Calculated properties

DFT (PBEsol) run on Na2Li2HfO4 (#12) finished: formation energy = -2.42 eV/atom
rigid-ion Morse (force field) run on cuprite Cu2O, (111) biaxial strain, ε = +1.5% finished: volume = 13.1 Å³/atom [measured: unstrained Cu2O (Pn-3m): volume = 12.97 Å³/atom (diffraction)]
TASK run on Ca2MgSe3 (#71) finished: calculated band gap = 3.67 eV
r2SCAN meta-GGA run on GaAl3P2As2 (#25), under 3 GPa finished: lowest optical phonon at the zone centre (negative if imaginary) = 87.67 cm⁻¹, mean lattice thermal conductivity at 300 K = 43.79 W/(m K), mean lattice thermal conductivity at 300 K with a single isotope of each element = 44.30 W/(m K)
rVV10 run on Hf2SnS3Se3 (#156) (remark: without LO-TO splitting) finished: highest zone-center phonon = 325 cm-1
r2SCAN meta-GGA run on Al4GaN3O3 (#25) finished: mean electronic relative permittivity = 3.501, long-wavelength refractive index (mean over directions) = 1.871
optB88-vdW run on Zr3TiSe2Te6 (#10), (001) biaxial strain, ε = +2% finished: calculated band gap = 0.00 eV
r2SCAN0 run on CuAlTe2 (#122) finished: calculated smallest direct gap = 3.186 eV [measured: band gap = 2.06 eV (chalcopyrite, 300 K)]
HSE06 hybrid DFT run on Sr2MnZnO2Te2 (Cm) finished: formation energy = -1.79 eV/atom
optB88-vdW run on CaPdAlSi2 (#119) finished: elastic constant C33 = 193.1 GPa, elastic constant C44 = 41.77 GPa, Poisson's ratio (Hill average) = 0.292, longitudinal speed of sound in a polycrystal = 5.912 km/s, transverse speed of sound in a polycrystal = 3.206 km/s, elastic Debye temperature = 407.0 K
DFT (PBEsol) run on Ca3PbF8 (#221) finished: longitudinal speed of sound in a polycrystal = 5.267 km/s, transverse speed of sound in a polycrystal = 2.734 km/s, elastic Debye temperature = 375.8 K
r2SCAN meta-GGA run on Ba4Te3S (#221) finished: density = 4.815 g/cm³, mean distance to the nearest neighbour = 3.464 Å, lattice constant a = 6.928 Å, mean distance from Te to its 6 nearest neighbours = 3.464 Å, mean distance from S to its 6 nearest neighbours = 3.464 Å
DFT-LDA run on D019 Ni3Sn, (0001) biaxial strain, ε = +1.6% finished: lowest optical phonon at the zone centre (negative if imaginary) = 95.26 cm⁻¹
HSE06 hybrid DFT run on Fr2Tl2I3Br (#6) finished: volume = 51.3 Å³/atom
r2SCAN+SOC run on CaLaIn4 (#44) finished: density of states within about 0.2 eV of the Fermi level = 0.509 states/eV per atom
r2SCAN+D3(BJ) run on Zr2SiAsTe2 (#115), (001) biaxial strain, ε = +0.75% finished: lowest optical phonon at the zone centre (negative if imaginary) = 67.99 cm⁻¹
r2SCAN meta-GGA run on CsNa2RhCl6 (#148) (remark: doubtful) finished: electron effective mass = 3.72 m_e
r2SCAN meta-GGA run on Sc4Ni3PtSb4 (#215) finished: density = 7.371 g/cm³, mean distance to the nearest neighbour = 2.655 Å, lattice constant a = 6.161 Å, mean distance from Pt to its 8 nearest neighbours = 2.717 Å, mean distance from Ni to its 8 nearest neighbours = 2.652 Å
r2SCAN+D3(BJ) run on ZrSn2S3Se3 (#156) finished: electron effective mass = 0.51 m_e
DFT (PBEsol) run on CsBeSb (#187) (remark: doubtful) finished: mean electronic relative permittivity = 8.288, long-wavelength refractive index (mean over directions) = 2.879
HSEsol+SOC run on 1T-NiTe2 finished: volume = 22.0 Å³/atom [measured: volume = 22.94 Å³/atom (diffraction)]
r2SCAN meta-GGA run on V3Mn (P4/mmm) finished: density = 6.961 g/cm³, mean distance to the nearest neighbour = 2.506 Å, lattice constant a = 2.891 Å, lattice constant c = 5.932 Å, mean distance from the Mn site to its 8 nearest neighbours = 2.486 Å
DFT (PBEsol) run on MoNbNi (#46) finished: calculated band gap = 0.00 eV
HSE06 hybrid DFT run on wurtzite CdSe, +2% [1-100] uniaxial strain, lateral dimensions fixed finished: calculated smallest direct gap = 1.488 eV [measured: CdSe (P63mc): band gap = 1.75 eV (n-type)]
rVV10 run on TaCr2S6 (#12) finished: bulk modulus = 45 GPa
HSE06 hybrid DFT run on MgSc2Pd3 (#123), under 5 GPa (remark: without LO-TO splitting) finished: highest zone-center phonon = 299 cm-1
HSE06 hybrid DFT run on LiGaSeS (#24), (001) biaxial strain, ε = +1.5% finished: calculated smallest direct gap = 3.617 eV, energy relative to the unstrained cell = 1.328 meV/atom, mean in-plane stress, positive in tension = 0.644 GPa
PET-OMAD-S (machine-learned potential) run on ZrCu2Zn (#225) finished: lowest optical phonon at the zone centre (negative if imaginary) = 134.3 cm⁻¹
DFT (PBEsol) run on trigonal BaSi2 (P-3m1), +2.4% uniaxial strain along [0001] finished: density of states within about 0.2 eV of the Fermi level = 0.354 states/eV per atom, mean Fermi velocity = 5.988 10⁵ m/s, energy relative to the unstrained cell = 2.804 meV/atom, uniaxial stress, positive in tension = 1.374 GPa
r2SCAN meta-GGA run on CuSnTe2 (#166) finished: volume = 25.4 Å³/atom
HSE06 hybrid DFT run on hexagonal WC, uniaxial strain ε = +0.8% along [0001] finished: density of states within about 0.2 eV of the Fermi level = 0.083 states/eV per atom, energy relative to the unstrained cell = 2.012 meV/atom, uniaxial stress, positive in tension = 7.847 GPa
PET-OMAD-S (machine-learned potential) run on AgInGa (#46) finished: volume = 19.7 Å³/atom